{"formula": "AlTi2O5", "sg": "C2/m, No. 12", "xc": "HSE06", "crystallographic density Dx [g/cm^3]": 3.89, "energy relative to competing phases [meV/atom]": 41}
{"formula": "strontium orthovanadate", "sg": "Cmce, No. 64", "xc": "HSE06", "cell volume per atom [Å³ per atom]": 15.1, "measured": "Sr3V2O8 (R-3m): volume 14.10 Å³/atom (diffraction)"}
{"formula": "ZrVN", "sg": "P4/nmm, No. 129", "xc": "r²SCAN", "elastic shear modulus [GPa]": 145, "Young's modulus E [GPa]": 360}
{"formula": "BaCu2O2", "sg": "I41/amd, No. 141", "case": "(100) surface plane", "xc": "r2SCAN+U", "VBM depth below vacuum [eV]": 3.81}
{"formula": "Zr6PtBi2", "sg": "P-62m", "case": "(11-20) surface", "xc": "r²SCAN", "surface energy γ [J/m²]": 1.45}
{"formula": "W3Mn2", "sg": "P4/mmm, No. 123", "xc": "r²SCAN", "bulk modulus B0 [GPa]": 215}
{"formula": "RbLaSe4", "sg": "P4/nbm, No. 125", "xc": "r²SCAN", "lattice thermal conductivity along the a axis at room temperature from the Boltzmann transport equation with r2SCAN [W/m·K]": 1.67, "b-axis κl at room temperature obtained by solving the BTE with the r²SCAN functional [W/m·K]": 1.67, "lattice thermal conductivity along the c axis at room temperature (BTE, r2SCAN) [W/m·K]": 0.66, "phonon MFP at 50% of cumulative κL at room temperature from the Boltzmann transport equation with r2SCAN [nm]": 15.7, "average lattice thermal conductivity κL at room temperature without isotope scattering (Boltzmann transport equation, r2SCAN) [W/m·K]": 1.34, "4ph scattering rate Γ_4ph normalised by the total rate for heat-carrying modes at room temperature (BTE with r2SCAN force constants) [%]": 9.5}
{"formula": "Fe3GaSi2", "sg": "P-3m1", "case": "double counting: fixed, bands: r2scan, kelvin: 600, wavelength: 5000", "xc": "r2SCAN+DMFT at 600 K with a fixed double counting, paramagnetic, from the conductivity under 0.5 eV", "ħω_p (DMFT, σ(ω) integrated from 0 to 0.5 eV) [eV]": 4.35}
{"formula": "tin(IV) selenite", "sg": "P21/c, No. 14", "xc": "HSE06", "theoretical bandgap energy [eV]": 5.30}
{"formula": "Na13Cd2", "sg": "P-1, No. 2", "case": "(101) surface plane", "xc": "r2SCAN+rVV10", "surface energy γ [J/m²]": 0.28}
{"formula": "GaSiO3", "sg": "P21", "xc": "r²SCAN", "elastic shear modulus [GPa]": 34, "Young's modulus E [GPa]": 80}
{"formula": "HgCd3Se4", "sg": "P-43m, No. 215", "xc": "an independent-particle absorption spectrum (r2SCAN, shifted to HSE06's gap)", "theoretical optical absorption edge minus bandgap [eV]": 0.02}
{"formula": "layered perovskite distrontium iridium tetroxide", "xc": "r²SCAN", "cell volume per atom [Å³ per atom]": 13.9, "measured": "volume 13.89 Å³/atom (diffraction)"}
{"formula": "Bi6NbO12", "sg": "R-3", "xc": "PBEsol", "cell volume per atom [Å³ per atom]": 14.9}
{"formula": "Ag2GeS3", "sg": "Cc, No. 9", "xc": "a model fitted to full electron-phonon transport (PBEsol, on bands fitted to HSE06's, with spin-orbit coupling)", "highest direction-averaged electron power factor (PF), modelled by a fit to full matrix elements [μW/(cm K²)]": 6.4}
{"formula": "CuGe2As3", "sg": "Cc", "xc": "r²SCAN", "bulk modulus B0 [GPa]": 72}
{"formula": "CuGaSiSe4", "sg": "I-4, No. 82", "xc": "HSE06", "theoretical direct gap Eg^dir [eV]": 2.60, "theoretical band gap including spin-orbit coupling [eV]": 2.52, "crystallographic density Dx [g/cm^3]": 4.92, "energy relative to competing phases [meV/atom]": 23, "measured": "CuGaSiSe4 (tetragonal): density 4.71 g/cm³ (calculated from X-ray cell)"}
{"formula": "hexagonal MnPtGa", "sg": "P63/mmc, No. 194", "xc": "phonons alone in PBEsol, with the spins held in order, at 300 K", "phonon-limited electron mean free path at room temperature [nm]": 10.0, "ρph(300 K) [μΩ-cm]": 13.40}
{"formula": "KZnSb", "sg": "P63/mmc", "xc": "HSE06", "theoretical bandgap energy [eV]": 1.33}
{"formula": "CsIn3O5", "sg": "Pnma, No. 62", "xc": "r²SCAN", "relative In-s weight at the conduction band edge [%]": 39.5}
{"formula": "Zr5Si3C", "sg": "P63/mcm, No. 193", "xc": "r²SCAN", "theoretical bandgap energy [eV]": 0.00}
{"formula": "Ge2As2Te5", "sg": "P-3m1, No. 164", "case": "(0001) surface plane", "xc": "r2SCAN+D4", "VBM depth below vacuum [eV]": 4.83}
{"formula": "potassium tetraperoxoniobate", "sg": "I-42m, No. 121", "xc": "r²SCAN", "crystallographic density Dx [g/cm^3]": 3.12, "energy relative to competing phases [meV/atom]": 96, "E_coh per atom [eV atom⁻¹]": 4.18}
{"formula": "YIn(BO3)2", "sg": "R-3, No. 148", "xc": "r²SCAN", "Debye sound velocity [km s⁻¹]": 4.11, "maximum sound velocity over all directions [km s⁻¹]": 8.18, "minimum acoustic velocity v_min over all propagation directions [km s⁻¹]": 3.10, "characteristic acoustic impedance of the polycrystalline material [MRayl]": 34.5, "minimum lattice thermal conductivity at room temperature (Cahill model) [W/m·K]": 1.29}
{"formula": "TiCoNi2", "sg": "Amm2, No. 38", "xc": "r²SCAN", "bulk modulus B0 [GPa]": 203}
{"formula": "BaZrSi3O9", "sg": "P-6c2", "xc": "r²SCAN", "formation energy per atom [eV atom⁻¹]": -3.29}
{"formula": "MgHgTe2", "sg": "I-42d, No. 122", "case": "temperature: 300", "xc": "r2SCAN+rVV10", "κL along the highest-κ direction at room temperature (r2SCAN, BTE) [W/m·K]": 0.72, "average lattice thermal conductivity κL at room temperature without isotope scattering (Boltzmann transport equation, r2SCAN) [W/m·K]": 0.70, "4ph scattering rate Γ_4ph normalised by the total rate for heat-carrying modes at room temperature (BTE with r2SCAN force constants) [%]": 34.6, "phonon MFP at 50% of cumulative κL at room temperature from the Boltzmann transport equation with r2SCAN [nm]": 26.2, "lattice thermal conductivity along the a axis at room temperature from the Boltzmann transport equation with r2SCAN [W/m·K]": 0.69, "b-axis κl at room temperature obtained by solving the BTE with the r²SCAN functional [W/m·K]": 0.69}
{"formula": "Hf3GaN", "sg": "Cmcm, No. 63", "xc": "r2SCAN+rVV10", "theoretical bandgap energy [eV]": 0.00}
{"formula": "GaNbI8", "sg": "C2/m", "case": "(110) surface", "xc": "r2SCAN+U", "surface energy γ [J/m²]": 0.04}
{"formula": "BeRh2O4", "sg": "Pnma", "case": "(121) surface", "xc": "r²SCAN", "surface energy γ [J/m²]": 2.07}
{"formula": "Rb4P2Se9", "sg": "C2/c, No. 15", "xc": "Boltzmann equation in r2SCAN+rVV10", "Wigner coherence term as a fraction of the total lattice thermal conductivity at room temperature (r2SCAN, Boltzmann transport) [%]": 44.76, "highest-to-lowest directional ratio of lattice thermal conductivity κl at room temperature obtained by solving the BTE with r2SCAN force constants": 1.40, "smallest principal value of the lattice thermal conductivity tensor at room temperature from the Boltzmann transport equation with r²SCAN [W/m·K]": 0.29, "average phonon broadening relative to mode frequency at room temperature from the BTE with the r2SCAN functional [%]": 6.31, "isotropic average of the lattice thermal conductivity tensor at room temperature (Boltzmann transport, r2SCAN meta-GGA) [W/m·K]": 0.33}
{"formula": "Nd2NiO4", "sg": "Cmce", "xc": "r2SCAN+U", "bulk modulus B0 [GPa]": 154}